{"compound": "Hf2B3 (hafnium boride)", "space_group": "Cmcm, No. 63", "method": "r2SCAN", "density ρ [g/cm^3]": 11.67, "E_compound − E_competing phases [meV/atom]": 7, "E_coh [eV atom⁻¹]": 7.21, "D(E_F) [per eV per atom]": 0.23}
{"compound": "gamma-brass Zn11Fe2", "method": "r2SCAN", "incompressibility [GPa]": 107}
{"compound": "RhSe2Cl7", "space_group": "P21/c", "system": "(11-1) surface", "method": "r2SCAN+rVV10", "remark": "perhaps lowered by a distortion", "surface energy σ [J m-2]": 0.13}
{"compound": "Ba24Hf5ReO36 (barium hafnium rhenium oxide)", "space_group": "P-3, No. 147", "method": "HSE06", "calculated energy band gap [eV]": 2.53}
{"compound": "Y2Mo4O15 (yttrium molybdenum oxide)", "space_group": "P21/c, No. 14", "method": "HSE06", "calculated min. direct gap [eV]": 4.86, "calculated band gap in the presence of spin-orbit coupling [eV]": 4.80, "observed": "band gap 3.5 eV (monoclinic, powder, UV-vis diffuse reflectance)"}
{"compound": "Tb2MnIr3", "space_group": "P63/mmc", "system": "neutral Mn vacancy", "method": "r2SCAN", "remark": "4f moments left out", "change in total supercell magnetisation on introducing a vacancy [μB]": 2.83}
{"compound": "CdBeTe2", "space_group": "Pna21", "system": "interstitial N", "method": "r2SCAN+rVV10", "binding energy of a single interstitial N atom [eV]": -2.05, "ΔV_rel(N_i) [Å³]": 13.9, "change in total magnetic moment of the cell on adding one N atom [μB]": 1}
{"compound": "NdBiO2Cl2", "space_group": "P4mm", "method": "r2SCAN+rVV10", "remark": "with most of the surface rearranged", "crystal elongation from the Wulff construction": 1}
{"compound": "LaNb2O6", "space_group": "P-1", "method": "r2SCAN", "average volume per atom [Å³ per atom]": 14.3}
{"compound": "TiVC2 (titanium vanadium carbide)", "space_group": "R-3m, No. 166", "method": "RPA on RPBE's orbitals, for r2SCAN's lowest face", "E_surf (RPA) [J m-2]": 1.80}
{"compound": "CaTiO3", "space_group": "R-3", "system": "(11-23) surface", "method": "r2SCAN", "surface energy σ [J m-2]": 0.98}
{"compound": "ordered Mg0.25Zn0.75S", "space_group": "P-43m, No. 215", "method": "derived from HSE06, and from the study of doping limits (r2SCAN+rVV10, against HSE06's band edges)", "Fermi energy range ΔE_F between the two doping limits [eV]": 3.51}